Task: estimate the HSE06@PBE result for a sheet of CdTeMoO6 (P-421m) (2 layers).
Answer: E<sub>vac</sub> − E<sub>CBM</sub> 4.45 eV

When GeS (Pnma) is measured, the electron affinity is 4.11 eV (photoemission ionisation energy minus band gap).
Q: What does GGA-PBEsol give for a two-dimensional structure of orthorhombic GeS (Pnma, orthorhombic) (3 layers)?
A: The E<sub>vac</sub> − E<sub>CBM</sub> is 3.62 eV.

Task: estimate the DFT-LDA result for the B1 LiCl(110) surface (16.1 Å film).
Answer: E<sub>vac</sub> − E<sub>CBM</sub> 1.73 eV

Q: What does GGA-PBEsol give for the (010) surface of GeSiO4 (Pc) (15.3 Å film)?
A: The E<sub>vac</sub> − E<sub>CBM</sub> is 5.12 eV.